formula  space group  system  theory  remark  result  experiment
Ag2Cu  P3m1, No. 156  Cd substitutional on Ag (Cd_{Ag}) (site 3 of 6), 1-in-24 replacement  r2SCAN meta-GGA  -  density of states within about 0.4 eV of the Fermi energy 0.262 states/eV per atom  -
HfTiS3Se  Cm  Te substituting for S (site 6 of 6), 1 in 18  r2SCAN+D3(BJ)  -  calculated largest energy gap near the Fermi level 0.364 eV; calculated energy separation between the highest filled and lowest empty states 0.364 eV  -
Ba2CaYTe4  P2/m  neutral Ca-on-Y antisite, 32-atom cell  r2SCAN+SOC  -  density of states within about 0.4 eV of the Fermi energy 0.275 states/eV per atom  -
Ir4Ti4Zr5  I4/m, No. 87  -  PET-OMat-S (machine-learned potential)  -  mean atomic volume 18.9 Å^3/atom  -
ScRhCuAl  F-43m  -  r2SCAN meta-GGA  -  density of states within about 0.2 eV of the Fermi energy 0.523 states/eV per atom; average band velocity magnitude at EF 5.653 10⁵ m/s  -
Cl6LaNa3  R-3, No. 148  neutral Na self-interstitial (Na_{i}), calculated in a cell of 30 atoms  r2SCAN meta-GGA  -  net μ_spin per cell 1 Bohr magnetons; largest on-site spin moment 0.289 Bohr magnetons  -
AsGa6In2P7  Cm, No. 8  neutral vacant P site (Va_{P}) (site 5 of 5), relative to the pure elements, supercell of 32 atoms  r2SCAN+D3(BJ)  -  formation energy E_f 3.15 eV  -
(11-20) As3Ga3InP surface  R3m, No. 160  8.1 Å thick layer  AM05  -  E_vac − E_VBM 4.96 eV  -
MgPbSe3Sn  C2, No. 5  -  GGA-PBEsol  -  mean atomic volume 25.2 Å^3/atom  -
Ta8Pd  I4/mmm  (100) surface, 19.3 Å film  MACE-MPA-0 (machine-learned potential)  -  γ_surf 2.78 J m⁻²  -
Cd3STe2  P3m1, No. 156  Se substitutional on S (Se_{S}), 1-in-4 replacement  r2SCAN0  -  calculated largest energy gap near the Fermi level 1.915 eV; calculated energy separation between the highest filled and lowest empty states 1.915 eV  -
(100) BaFGaSb surface  P4/nmm, No. 129  4.8 Å thick layer  PET-MAD-S 1.6 (machine-learned potential)  -  γ_surf 0.52 J m⁻²  -
K3NbO9Ta2  Cmmm, No. 65  Ti substitutional on Nb (Ti_{Nb}), 1-in-4 replacement  r2SCAN+rVV10  doubtful: the moment doesn't fit the electron count, so bands are partly filled on this k-mesh  net μ_spin per cell 0.882 Bohr magnetons; largest on-site spin moment 0.045 Bohr magnetons  -
Ir3Ru7  P-6m2, No. 187  Fe substitutional on Ru (Fe_{Ru}) (site 4 of 4), 14.3% Fe substitution  PBEsol+SOC  -  density of states within about 0.4 eV of the Fermi energy 0.974 states/eV per atom; net μ_spin per cell 2.096 Bohr magnetons; largest on-site spin moment 2.306 Bohr magnetons; maximum absolute local orbital moment 0.107 Bohr magnetons  -
RhPt  I41/amd  -  r2SCAN meta-GGA  -  a-axis length 3.867 Å; length of lattice vector c 7.756 Å; mass density 17.06 g/cm3; ⟨dNN⟩ 2.735 Å; minimum interatomic distance 2.735 Å  -
Ru3Sc2Si3Ti  Cm, No. 8  -  r2SCAN meta-GGA  -  density of states within about 0.4 eV of the Fermi energy 0.387 states/eV per atom  -
W2Mo3  I4/mmm  (110) surface, 8.9 Å film  MVS  -  density of states within about 0.2 eV of the Fermi energy 0.712 states/eV per atom  -
W2C  P-31m  -  r2SCAN meta-GGA  -  a-axis length 5.224 Å; length of lattice vector c 4.747 Å  a = 5.184, c = 4.721 Å (ε-Fe2N type, powder, quenched from 2370-2670 K, neutron diffraction)
Sc3RhPd2Ga3  P-62m  neutral H interstitial, 27-atom cell  r2SCAN meta-GGA  -  density of states within about 0.4 eV of the Fermi energy 0.584 states/eV per atom  -
Cr2MoW3  P4/mmm, No. 123  -  r2SCAN meta-GGA  -  density of states within about 0.2 eV of the Fermi energy 0.495 states/eV per atom  -
Mg2Cd3Te5  Cm  -  GW (G0W0 from PBEsol)  -  calculated largest energy gap near the Fermi level 1.916 eV; calculated energy separation between the highest filled and lowest empty states 1.916 eV  Cd0.6Mg0.4Te (alloy, F-43m): band gap = 2.35 eV (film, 5 K)
(100) AuCo2Hf2 surface  P4/mbm, No. 127  10.4 Å thick layer  GGA-PBEsol  -  work function Φ 3.89 eV  -
BaO6Sc2Sr2  I4/mmm, No. 139  Mg substitutional on Sr (Mg_{Sr}), 1-in-6 replacement  PET-OMat-S+D3(BJ) (machine-learned potential)  doubtful: the cell's symmetry or starting geometry may have kept it from a lower structure  substitution energy 2.06 eV  -
Mg4Pt2Ga3  C2/m  (110) surface, 8.1 Å film  MACE-MPA-0 (machine-learned potential)  -  γ_surf 0.93 J m⁻²  -
MgZnO2  P4/nmm  (100) surface, 6.0 Å film  HSE06 hybrid DFT  -  calculated Eg^dir 2.390 eV  MgZnO2 (alloy, P63mc): band gap = 4.5 eV (film)
AsOsZr  P31m, No. 157  Sb substitutional on As (Sb_{As}) (next to 6 Os and 3 Zr), 1-in-9 replacement  PET-MAD-S 1.6 (machine-learned potential)  -  substitution energy 0.83 eV  -
KNCO  R3m  (11-20) surface, 10.4 Å film  BLYP  -  calculated Eg^dir 4.417 eV  -
As2Ge2Te5  P-3m1, No. 164  -  MVS  -  calculated energy separation between the highest filled and lowest empty states 0.191 eV  -
AlCa2Zn7  P-4m2, No. 115  neutral vacant Ca site (Va_{Ca}), calculated in a cell of 30 atoms  GGA-PBEsol  -  density of states within about 0.4 eV of the Fermi energy 0.487 states/eV per atom  -
HgZnO2  R-3m  -  GGA-PBEsol  -  effective mass of electrons 0.33 m_0  -
CaY3  P6_3/mmc, No. 194  -  r2SCAN-L  doubtful: it includes the strain energy of another functional's geometry  ΔEf 0.11 eV per atom  -
GeMg2O6Si  P2_1/c, No. 14  neutral vacant Ge site (Va_{Ge}), calculated in a cell of 40 atoms  r2SCAN meta-GGA  -  average outward displacement of the defect's nearest neighbors 0.178 Å; maximum host-atom displacement 0.447 Å  -